DFT results

We ran DFT-PBEsol on La4SnPbO10 (lanthanum tin lead oxide) (P2/m, no. 10) (uniaxial strain ∥ [010]: +4.5%, transverse dimensions constant) and found that its computed band gap is 0.96 eV.
We ran DFT-r2SCAN on MnFeIr2Co2In2 (P-4m2, no. 115) and found that its density is 11.99 g/cm³, its mean distance to the nearest neighbour is 2.655 Å, its lattice constant a is 4.353 Å, its lattice constant c is 6.158 Å and its mean distance from the In site to its 8 nearest neighbours is 2.666 Å.
We ran HSE12s on YAB (YAl3B4O12) (external pressure of 8 GPa) and found that its computed band gap is 7.89 eV. Measurements on YAl3B4O12 (R32) at ambient pressure find an optical gap of 7.29 eV (vacuum-ultraviolet transmission cutoff).
We ran DFT-HSE06 on intermetallic Ti4NbGa3 (I4/mmm, no. 139) (remark: doubtful: it includes the strain energy of another functional's geometry) and found that its formation energy is -0.44 eV per atom.
When NaCl-type GaAs is calculated with GFN1-xTB (tight binding), the longitudinal speed of sound in a polycrystal is 3.929 km/s, the transverse speed of sound in a polycrystal is 1.806 km/s and the elastic Debye temperature is 224.4 K. Experiment gives GaAs (F-43m) a transverse speed of sound of 3.35 km/s (single crystal, 300 K, piezoelectrically active shear mode) and a Debye temperature of 344 K (0 K). Experiment gives GaAs (cubic, F-43m) a longitudinal speed of sound of 5.2 km/s.
When Sn2Zr2Se7Te (Pm, no. 6) is calculated with PET-OMat-S (machine-learned potential) (remark: doubtful: it includes the strain energy of another functional's geometry), the formation energy is -0.75 eV per atom.
We ran DFT-PBEsol on CuAlSTe (I212121, no. 24) and found that its hole mass (harmonic mean over directions) is 0.321 m_e.
We ran DFT-r2SCAN on Hf2Zr6ON (P4/mmm, no. 123) (P4/mmm atomic arrangement with 33% mixed pairs) and found that its density is 8.276 g/cm³ and its mean distance to the nearest neighbour is 2.446 Å.
When Hf2SnSe6 (hafnium tin selenide) (R-3, no. 148) is calculated with r2SCAN+D3(BJ), the computed smallest direct gap is 0.993 eV.
We ran DFT-HSE06 on Ag3PSe4 (Pmn21, no. 31) (under biaxial strain of +3% in the (001) plane) (remark: doubtful: this method may have relaxed the cell to another structure than the given one) and found that its volume is 26.2 Å³ per atom.
We ran HSE06+D3 on C22H24S2 (P-1, no. 2) (external pressure of 2 GPa) and found that its computed smallest direct gap is 3.362 eV.
We ran DFT-PBEsol on Na2LaSbSe4 (P2/m, no. 10) and found that its transverse speed of sound in a polycrystal is 2.100 km/s and its elastic Debye temperature is 232.9 K.
When MgRh2S4 (Fd-3m) is calculated with PET-OMat-S (machine-learned potential), the lowest optical phonon at the zone centre (negative if imaginary) is 123.7 cm⁻¹.
We ran r2SCAN+D3(BJ) on MgAu2F12 (magnesium gold fluoride) (P-4m2, no. 115) (external pressure of 2 GPa) and found that its change in volume is -6.060 %.
When NaHf2N3 (sodium hafnium nitride) (P-3m1, no. 164) is calculated with DFT-HSE06, the computed band gap is 3.02 eV.
When intermetallic Co7PtNi2 (P3m1, no. 156) is calculated with DFT-r2SCAN, the formation energy is 0.01 eV per atom.
When Ca2ScNbO6 (calcium scandium niobium oxide) (P4/mmm, no. 123) is calculated with DFT-r2SCAN, the density is 4.037 g/cm³, the mean distance to the nearest neighbour is 2.107 Å, the lattice constant a is 4.004 Å, the lattice constant c is 8.059 Å and the mean distance from the Nb site to its 6 nearest neighbours is 1.979 Å.
We ran DFT-r2SCAN on In6GaAs6Sb (R3m, no. 160) and found that its formation energy is -0.34 eV per atom.
When Sr3ZnTaNbO9 (P3m1, no. 156) is calculated with MACE-MPA-0 (machine-learned potential), the formation energy is -2.90 eV per atom.
We ran MEAM (force field) on intermetallic V11Co (Immm, no. 71) (uniaxially strained by +1.2% along [001]) and found that its volume is 13.5 Å³ per atom.
When intermetallic ZrFeCo4 (F-43m, no. 216) is calculated with DFT-r2SCAN, the density of states within about 0.2 eV of the Fermi level is 0.744 states/eV per atom, the spin polarisation near the Fermi level is -44.79 % and the largest spin moment on one atom is 3.106 μB.
When intermetallic CdPtPd2 (P4/mmm, no. 123) is calculated with MS-PBEl, the volume is 15.8 Å³ per atom.
We ran EAM (force field) on FePtPdNi (P2/m) and found that its bulk modulus is 193 GPa.
We ran DFT-PBEsol on SnSeO5 (C2/c, no. 15) (external pressure of 1.5 GPa) and found that its onset of strong absorption (10 per μm) is 3.379 eV, its reflectance at 589 nm is 13.50 %, its refractive index at 589 nm is 2.162, its extinction coefficient at 589 nm is 0.004, its refractive index at 193 nm is 1.934 and its extinction coefficient at 193 nm is 0.627.